MACE-MPA-0 (machine-learned potential) gives LaScTa2O8 (P2) a V/N of 13 Å³/atom.
GGA-PBE gives columbite-type SnO2 a V/N of 13 Å³/atom. In the lab, SnO2 (P42/mnm) shows a volume of 11.92 Å³/atom (diffraction).
rigid-ion Morse (force field) predicts that Sr2ZrTiO6 (Pmm2) (at 4 GPa) (remark: doubtful) has a V/N of 13 Å³/atom.
LDA predicts that Pb5C3Ge2 (I-4m2) (at 3 GPa) has a V/N of 22 Å³/atom.
GGA-PBEsol gives PbAl2TiO6 (I-42m) a V/N of 10 Å³/atom.
MACE-MPA-0 (machine-learned potential) gives TaNbAl6 (C2/m) (at 2 GPa) a V/N of 15 Å³/atom.
GFN1-xTB (tight binding) gives In4GaP3As2 (R3m) a V/N of 26 Å³/atom.
PBE+D3(BJ) gives Si5C3Ge2 (I-4m2) a V/N of 14 Å³/atom.
vdW-DF predicts that AlBN2 (Pmma) has a V/N of 13 Å³/atom.
GFN1-xTB (tight binding) predicts that SnSi2 (I-4m2) has a V/N of 25 Å³/atom.
PET-OMAD-S+D3(BJ) (machine-learned potential) predicts that ScAlN2 (P4/mmm) (+1.6% biaxial strain in the (100) plane) has a V/N of 10 Å³/atom.
PET-OMAD-S (machine-learned potential) predicts that SrAg2Si2 (I4/mmm) (-1% biaxial strain in the (001) plane) has a V/N of 19 Å³/atom. In experiments on unstrained SrAg2Si2 (I4/mmm), the volume is 20.11 Å³/atom (diffraction).
CHGNet 0.3.0+D3(BJ) (machine-learned potential) predicts that SrCaTi2O6 (Cmcm) has a V/N of 12 Å³/atom.
GGA-PBEsol gives GeSi2N4 (Pm) (-0.5% biaxial strain in the (100) plane) a V/N of 11 Å³/atom.
PBE+D3(BJ) predicts that CuTe2I (P2_1/c) (remark: doubtful: it relaxed to a cell whose proportions differ from the given one's by over 8%) has a V/N of 29 Å³/atom. In experiments on it, the volume is 30.99 Å³/atom (diffraction).
MACE-MPA-0 (machine-learned potential) gives HfZrO4 (P-4m2) (+0.5% biaxial strain in the (110) plane) a V/N of 12 Å³/atom.
PW91 gives Pb5C4Ge (R3m) (at 1 GPa) a V/N of 22 Å³/atom.
SevenNet-0 (machine-learned potential) gives siderite (FeCO3) (R-3c) (+2% biaxial strain in the (11-20) plane) a V/N of 10 Å³/atom. When unstrained FeCO3 (R-3c) is measured, the volume is 9.76 Å³/atom (diffraction).
MACE-MPA-0 (machine-learned potential) gives AgCu2Sb (P3m1) (-1.5% uniaxial strain along [11-20]) a V/N of 18 Å³/atom.
PET-OMAD-S (machine-learned potential) predicts that SiIn (F-43m) has a V/N of 27 Å³/atom.
PBE+U gives EuAl7Ge3 (R-3c) a V/N of 20 Å³/atom.
r²SCAN predicts that BiSbO4 (P2_1/c) has a V/N of 15 Å³/atom. Experiment gives BiSbO4 (C2/c) a volume of 12.86 Å³/atom (293 K, diffraction).
EAM (force field) gives FePd (P-6m2) a V/N of 13 Å³/atom.
PBEsol+U gives Ti3AlN (Pm-3m) (at 6 GPa) a V/N of 14 Å³/atom.
PET-OMAD-S (machine-learned potential) gives HfZr (P-6m2) (-4.5% biaxial strain in the (0001) plane) a V/N of 21 Å³/atom.
GGA-PBE gives LiPd2FeO4 (C2/m) (+1% biaxial strain in the (010) plane) a V/N of 11 Å³/atom.
rev-vdW-DF2 predicts that ScB2N3 (P63/mmc) has a V/N of 11 Å³/atom.
GGA-PBEsol predicts that TiTaAlC (P-3m1) (P-3m1 order with 0% unlike pairs) has a V/N of 14 Å³/atom.
optB86b-vdW predicts that LiZnAuSn (F-43m) (at 3 GPa) has a V/N of 17 Å³/atom.
GGA-PBE predicts that hexagonal Mg2Ni (at 10 GPa) has a V/N of 15 Å³/atom. Experimentally, Mg2Ni (P6222) at ambient pressure has a volume of 17.17 Å³/atom (diffraction).
GGA-PBE gives HfSiO4 (Cmmm) a V/N of 10 Å³/atom. When HfSiO4 (I41/amd) is measured, the volume is 10.73 Å³/atom (diffraction).
GGA-PBE predicts that Hf3Zr2N5 (C2/m) (-2.4% uniaxial strain along [001]) has a V/N of 12 Å³/atom.